Y4BSeS2 [Imma], Imma order with 62% unlike pairs / PET-MAD-S 1.6 (machine-learned potential) / bulk modulus: 85 GPa
C$_4$H$_3$N$_3$ [#7], +4.5% strain along the [001] axis, no transverse cell relaxation / DD-r²SCANH / calculated smallest direct gap: 7.627 eV
Sc2PtGa [P4/mmm] / LDA / density of states within about 0.2 eV of the Fermi level: 0.481 states/eV per atom / mean Fermi velocity: 4.723 10⁵ m/s
C3H3N7O3 [P-1] / SevenNet-0+D3(BJ) (machine-learned potential) (remark: doubtful: it relaxed to a cell whose proportions differ from the given one's by over 8%) / volume: 11.4 Å³ per atom [lab value: volume = 10.86 Å³/atom (150 K, diffraction)]